PBEsol run on Cd5S4Se [Imm2, #44], +1.2% uniaxial strain along [001] finished: volume = 25.5 Å³/atom
PBE run on Cs2O [R-3m, #166], -1.5% uniaxial strain along [1-100] (remark: without LO-TO splitting) finished: highest zone-center phonon frequency = 276 cm-1
r2SCAN run on fcc Ru finished: bulk modulus = 333 GPa; vs measured: Ru (hcp, P63/mmc): bulk modulus = 320.8 GPa
PBE run on TaNbCN [P-6m2, #187], +2% biaxial strain in the (0001) plane finished: density of states within about 0.2 eV of the Fermi level = 0.513 states/eV per atom
PET-OMAD-S (machine-learned potential) run on wurtzite GaBi [P63mc] finished: shear modulus (Hill average) = 17.14 GPa, Young's modulus (Hill average) = 44.80 GPa, elastic constant C11 = 63.27 GPa, elastic constant C12 = 31.19 GPa, elastic constant C13 = 20.77 GPa, elastic constant C33 = 75.44 GPa
r2SCAN run on periclase (MgO) finished: volume = 9.3 Å³/atom; vs measured: volume = 9.35 Å³/atom (300 K, diffraction)
PBE run on CrWN2 [P-3m1, #164], -2% uniaxial strain along [0001] (remark: doubtful) finished: density of states within about 0.2 eV of the Fermi level = 0.642 states/eV per atom, mean Fermi velocity = 4.501 10⁵ m/s, energy relative to the unstrained cell = 8.131 meV/atom, uniaxial stress, positive in tension = -13.97 GPa
PBE run on Si6GeSn5 [P3m1, #156], -1% biaxial strain in the (0001) plane finished: volume = 26.4 Å³/atom
PBE run on HfZrMn2Si2 [P-62m] finished: volume = 15.4 Å³/atom
SevenNet-l3i5 (machine-learned potential) run on γ-Ge3N4 [Fd-3m] finished: energy relative to the P31c structure = 111.2 meV/atom
PET-MAD-S 1.6 (machine-learned potential) run on Pb4Sn3S5Se2 [R3m] finished: lowest optical phonon at the zone centre (negative if imaginary) = -29.02 cm⁻¹
LDA run on Nb2Te3Se [P3m1] finished: density of states within about 0.2 eV of the Fermi level = 0.858 states/eV per atom
PBE run on La2NiLiSb4 [P-4m2, #115], +1% biaxial strain in the (100) plane finished: lattice constant c = 10.22 Å, density = 6.764 g/cm³, mean distance to the nearest neighbour = 2.930 Å, shortest distance from Ni to its first shell of neighbours = 2.619 Å, longest distance from Ni to its first shell of neighbours = 2.637 Å, strain normal to the (100) plane = -0.673 %
LAK run on Pt4SiGe5 [Imm2, #44] finished: density of states within about 0.2 eV of the Fermi level = 0.417 states/eV per atom
PBEsol run on SnSi3Ge4 [P-43m] finished: bulk modulus = 73 GPa
LDA run on GaBPSb [P3m1, #156], +0.8% biaxial strain in the (10-10) plane finished: calculated smallest direct gap = 0.824 eV
LAK run on Pb5HgSe5Te [P3m1, #156] (remark: doubtful: it includes the strain energy of another functional's geometry) finished: formation energy = -0.39 eV/atom
AIREBO (force field) run on diamond (C), +2% biaxial strain in the (001) plane (remark: without LO-TO splitting) finished: highest zone-center phonon frequency = 1589 cm-1; vs measured: unstrained C (diamond, Fd-3m): highest zone-centre phonon = 1332 cm⁻¹ (single crystal, T2g, Raman)
HSE06 run on Cd2AsBr, freestanding sheet finished: calculated smallest direct gap = 0.612 eV
PBE+U run on Na6NiB4O10 [P-1, #2] finished: formation energy = -2.35 eV/atom
rev-vdW-DF2 run on W2Mo2Se5Te3 [P3m1, #156], -3% uniaxial strain along [11-20], other dimensions held finished: energy relative to the unstrained cell = 11.30 meV/atom, uniaxial stress, positive in tension = -5.550 GPa
PBEsol run on Ti4CdAlC2 [P-6m2], +1.6% biaxial strain in the (10-10) plane finished: lattice constant c = 14.22 Å, density = 5.098 g/cm³, mean distance to the nearest neighbour = 2.308 Å, longest distance from Cd to its first shell of neighbours = 3.099 Å, strain normal to the (10-10) plane = -0.719 %
r2SCAN+D3(BJ) run on In3GaTe2S2 [P3m1, #156], +1.5% biaxial strain in the (0001) plane finished: lattice constant a = 4.095 Å, lattice constant c = 16.71 Å, density = 5.021 g/cm³, mean distance to the nearest neighbour = 2.650 Å, shortest distance from In to its first shell of neighbours = 2.581 Å, longest distance from In to its first shell of neighbours = 2.793 Å
PBEsol run on cubic HfO2 [Fm-3m, #225] finished: volume = 10.7 Å³/atom; vs measured: volume = 11.15 Å³/atom (diffraction)